MoSeTe in P-6m2, P substituting for Se, 1 in 8
functional: PET-OMat-S+D3(BJ) (machine-learned potential)
ΔE_sub: 0.93 eV

tetragonal BaTiO3 in P4mm, #99, neutral O(i) center, 30-atom supercell, referenced to the pure elements
functional: r2SCAN
remark: doubtful: it includes the strain energy of another functional's geometry
formation energy: 2.08 eV

w-InN(10-10) surface, 12.2 Å slab
functional: HSEsol
ionisation energy: 5.79 eV

CsRbTiF6 in P3m1, (11-20) surface, 12.1 Å film
functional: PET-MAD-S 1.6+D3(BJ) (machine-learned potential)
E_surf: 0.44 J/m²

Cd4STe2Se in Pmm2
functional: LDA
mean atomic volume: 29.2 Å^3/atom

PtPdSe2S2, nanosheet
functional: PBE0@PBE
remark: doubtful
ionisation energy: 6.74 eV

ordered AlAs0.5Sb0.5 in R3m, #160, Sn(Al) center (next to 3 As and 1 Sb), 1 out of 14
functional: PBEsol+D3
remark: doubtful
net μ_spin per cell: 0.228 μ_B
maximum atom-resolved spin moment: 0.020 μ_B

2H-MoTe2
functional: PBE0@PBE
computed minimum direct band gap: 2.183 eV
experimental value: smallest direct gap 1.06 eV (roughly, as the A exciton's energy, at an unstated temperature, by spectroscopic ellipsometry, on exfoliated multilayer flakes)

Li2AgCl3 in Immm, (010) surface, 5.2 Å film
functional: revPBE
remark: doubtful: it includes the strain energy of another functional's geometry
E_surf: -0.04 J/m²

Hg2Zn3S2Te3 in Cm, Al substituting for Zn (site 1 of 3), 1 in 9
functional: PBEsol
ΔE_sub: 0.67 eV

orthorhombic GeS in Pnma, #62, nanosheet, 1-layer
functional: rev-vdW-DF2
electron affinity χ: 3.57 eV
experimental value: GeS (Pnma): electron affinity 4.11 eV (photoemission ionisation energy minus band gap)

W3MoSi8 in Cmmm, (010) surface, 11.7 Å film
functional: r2SCAN
WF: 4.56 eV

WMnCo2P2(100) surface in Pmn21, #31, 7.1 Å slab
functional: PBEsol
E_surf: 2.65 J/m²

ordered GaP0.5As0.5(11-20) surface in P3m1, #156, 3.9 Å slab
functional: PBE
remark: doubtful: it includes the strain energy of another functional's geometry
E_surf: 0.45 J/m²

Sc4ZrTi2O12 in R-3, #148
functional: LDA
remark: doubtful: it includes the strain energy of another functional's geometry
E_mix (ref. Sc4Ti3O12 and Sc4Zr3O12, both R-3): -2.138 meV per atom

LaRhSi3(100) surface in I4mm, #107, 6.4 Å slab
functional: PBEsol
remark: doubtful: it includes the strain energy of another functional's geometry
E_surf: 1.44 J/m²

wurtzite CdSe in P63mc, (10-10) surface, 3.7 Å film
functional: HSEsol
electron affinity χ: 3.43 eV
experimental value: CdSe (P63mc): electron affinity 4.95 eV (approximate value)

δ-TiN(001) surface, 18.9 Å slab
functional: LDA
density of electronic states g(E) within roughly 0.2 eV on either side of the Fermi level: 0.393 states/eV per atom

zincblende BN(110) surface, 11.5 Å slab
functional: HSE06@PBE
ionisation energy: 7.57 eV

MnP-type NiSi in Pnma, (001) surface, 8.3 Å film
functional: PBE
WF: 4.31 eV
experimental value: NiSi (Pnma): work function 4.84 eV (approximate value)

Cs2TaCl6 in Fm-3m, (111) surface, 12.3 Å film
functional: PBE
E_surf: 0.06 J/m²

W2Mo(001) surface in I4/mmm, #139, 4.7 Å slab
functional: BLYP
remark: doubtful: it includes the strain energy of another functional's geometry
E_surf: 3.51 J/m²

TiSiC2 in P63mc, #186, N(C) center (next to 1 Si and 3 Ti), 1 out of 16
functional: PBE
ΔE_sub: -2.23 eV

ThPt2 in Fd-3m, #227, neutral Vac(Th) center, 24-atom supercell, Pt-rich conditions
functional: r2SCAN
formation energy: -3.52 eV

millerite (NiS)
functional: PBEsol
density of electronic states g(E) within roughly 0.4 eV on either side of the Fermi level: 0.512 states/eV per atom

PbTiCl3I3 in P3, sheet, 1 layer
functional: PBE+D3(BJ)
formation energy: -1.19 eV/atom

TiSn2S6 in C2/m, #12, nanosheet, number of layers: 2
functional: PBE+D3(BJ)
⟨d_NN⟩: 2.500 Å
thickness between the outermost atoms: 8.805 Å
average interlayer distance d: 5.739 Å

NbWS2Se2 in P3m1, #156, neutral Vac(W) center, 24-atom supercell, referenced to the pure elements
functional: PBE+D3(BJ)
formation energy: 5.22 eV

NbSiAs, (100) film, about 10 Å thick, with Ge for the outermost As
functional: PBEsol
⟨d_NN⟩: 2.566 Å
thickness between the outermost atoms: 8.717 Å
first-neighbor distance from a substitutional site to the film's host atoms: 2.670 Å

IrCo5 in Cmmm, (010) surface, 15.8 Å film
functional: PBEsol
E_surf: 3.04 J/m²

sphalerite ZnTe(110) surface, 8.7 Å slab
functional: HSEsol
computed minimum direct band gap: 2.537 eV
experimental value: bulk ZnTe (cubic, F-43m): band gap 2.28 eV (300 K, direct)

matlockite-type SrFCl(100) surface, 10.4 Å slab
functional: r²SCAN+D3(BJ)-ATM+SOC
remark: doubtful: it includes the strain energy of another functional's geometry
E_surf: 0.67 J/m²